At the r²SCAN+rVV10 level, MgGa2S4 [R-3m] shows a mass density of 3.36 g/cm^3, an E$_{compound}$ − E$_{competing}$ phases of 10 meV/atom and an energy of cohesion of 3.96 eV atom⁻¹.
At the HSEsol level, chalcopyrite ZnSiAs2 [I-42d] shows a formation energy per atom of -0.28 eV atom⁻¹. In the lab, it shows a formation enthalpy of -92.9 kJ/mol.
At the r²SCAN level, AgCaAs [P$\bar{6}$2m, #189] shows an atomic volume of 21.3 Å³ per atom. Measurements on it find a volume of 21.32 Å³/atom (diffraction).
At the Boltzmann equation in r²SCAN+rVV10 level, Ca4TeSe3 [R3m] shows a ratio of coherence conductivity κ$_{c}$ to total lattice thermal conductivity κ$_{L}$ at room temperature (BTE with the r2SCAN functional) of 4.00 %, a r2SCAN Boltzmann-transport lattice thermal conductivity anisotropy (highest/lowest direction) at room temperature of 2.33, a smallest principal value of the lattice thermal conductivity tensor at room temperature from r²SCAN with van der Waals interactions of 1.26 W m-1 K-1, an average phonon linewidth-to-frequency ratio at room temperature from the Boltzmann transport equation with r2SCAN of 2.02 % and an isotropic average of the lattice thermal conductivity tensor at room temperature (Boltzmann transport, r2SCAN meta-GGA) of 2.39 W m-1 K-1.
According to r²SCAN, GaBa$_{3}$Ge$_{3}$ [Imm2, #44] has a total magnetic moment per atom of 0.00 μB/atom.
At the r²SCAN level, BiZr$_{3}$ [I$\bar{4}$, #82] shows a formation energy per atom of -0.32 eV atom⁻¹.
At the r²SCAN level, the (10-11) surface of 4H-BaRhO3 [P63/mmc] shows a γ$_{surf}$ of 1.02 J/m2.
At the r²SCAN level, Mg2GeO4 [Fd-3m] shows an atomic volume of 10.0 Å³ per atom. Measurements on Mg2GeO4 (Fd-3m) find a volume of 10.01 Å³/atom (diffraction).
According to Boltzmann equation in r²SCAN+U, iron(II) oxide [C2/c, #15] (remark: without scattering by spins) has a lattice thermal conductivity anisotropy κ$_{max}$/κ$_{min}$ at room temperature (r2SCAN+U) of 1.36, a lowest directional κ$_{L}$ at room temperature (r²SCAN+U) of 8.07 W m-1 K-1 and a r2SCAN+U BTE lattice thermal conductivity κ$_{lat}$ at room temperature, averaged over x, y and z of 9.84 W m-1 K-1. Measurements on FeO (Fm-3m) find a thermal conductivity of 2.3 W/(m K) (polycrystal, 298 K, laser flash).
At the HSE06 level, monoclinic ZrO2 [P21/c] shows a HSE06 lattice thermal conductivity in the a direction at room temperature from the phonon BTE of 10.28 W m-1 K-1, a κ$_{lat}$ along the b axis at room temperature from the phonon Boltzmann equation in HSE06 of 11.21 W m-1 K-1, a κ$_{L}$,c (300 K, BTE, HSE06) of 9.19 W m-1 K-1, a cutoff MFP giving half of the total lattice thermal conductivity at room temperature by the BTE with the HSE06 hybrid functional of 25.6 nm, a directionally averaged lattice thermal conductivity κ$_{L}$ of the isotopically pure crystal at room temperature from the HSE06 phonon BTE of 10.40 W m-1 K-1 and a HSE06-BTE ratio of four-phonon to total scattering for heat-conducting modes at room temperature of 4.1 %. As measured, it has a thermal conductivity of 7.1 W/(m K) (monoclinic, ceramic, 298 K, undoped).
At the r²SCAN level, Sm6OsO12 [R-3] shows an atomic volume of 14.5 Å³ per atom.
According to r²SCAN, Ga$_{4}$CdAs$_{4}$Se [R3m, #160] has a mass density of 5.37 g/cm^3, an E$_{compound}$ − E$_{competing}$ phases of 24 meV/atom and an energy of cohesion of 3.14 eV atom⁻¹.
According to r²SCAN+rVV10, the (012) surface of HgGeS [Pmmn] has a γ$_{surf}$ of 0.30 J/m2.
At the r²SCAN level, PbCaTe$_{2}$ [R$\bar{3}$m, #166] shows a modulus of rigidity (G) of 25 GPa and an E-modulus of 61 GPa.
At the r²SCAN level, CdNi$_{2}$Er$_{2}$ [P4/mbm, #127] (remark: 4f moments left out) shows a total magnetic moment per atom of 0.00 μB/atom.
According to r²SCAN, Ga$_{3}$SrGe [I4mm, #107] has a London magnetic penetration depth of the defect-free crystal (r2SCAN plus any SOC correction) of 46 nm, a clean-limit coherence length (r2SCAN, with any SOC correction) of 1349 nm, a λ × mean-squared phonon energy from r2SCAN (SOC correction included, if any) of 96 meV² and a r2SCAN logarithmically averaged phonon energy ħω_log, with the spin-orbit coupling correction if any of 10.3 meV.
At the r²SCAN level, Zn$_{2}$MgTe$_{3}$ [Cc, #9] shows an atomic volume of 30.3 Å³ per atom.
At the isotropic Eliashberg theory in r²SCAN level, Sc2ZrN3 [Immm] shows a superconducting T$_{c}$ within the isotropic approximation to Eliashberg theory of 0.2 K.
At the r²SCAN+U+V level, Zr$_{2}$MnSe$_{4}$ [C2/m, #12] (element: Mn) shows an average U value from linear response theory with r²SCAN of 5.45 eV and a mean extended Hubbard parameter V for metal–ligand pairs (r2SCAN, linear response) of 0.48 eV.
At the DD-r²SCANH level, ScAlCO [R-3m] shows an E$_{g}$^dir − E$_{g}$ (DD-r2SCANH) of 1.05 eV.
According to HSE06 with spin-orbit coupling where it matters, at 300 K, BeZnTe$_{2}$ [P$\bar{4}$m2, #115] has a hole density-of-states effective mass (HSE06) of 0.35 mₑ.
According to phonons at Γ and the response to a field (r²SCAN+rVV10), PbSnS2 [P21/m] (temperature: 600, bands: hse06, carriers: holes, doping: 19) has a static dielectric constant ε$_{s}$ (AMSET input) of 32.3 and an effective energy of the polar optical phonons of 30 meV.
According to r²SCAN, A-type Y2O3 [P-3m1] has a mass density of 5.54 g/cm^3, an E$_{compound}$ − E$_{competing}$ phases of 55 meV/atom and an energy of cohesion of 7.17 eV atom⁻¹. Measurements on Y2O3 (Ia-3) find a cohesive energy of 7.257 eV per atom (heats of formation). Measurements on Y2O3 (bcc, Ia-3) find a density of 5.03 g/cm³.
According to r²SCAN, a (110) slab of MgAs$_{2}$ [I4$_{1}$22, #98] (remark: perhaps lowered by a distortion) has a γ$_{surf}$ of 0.94 J/m2.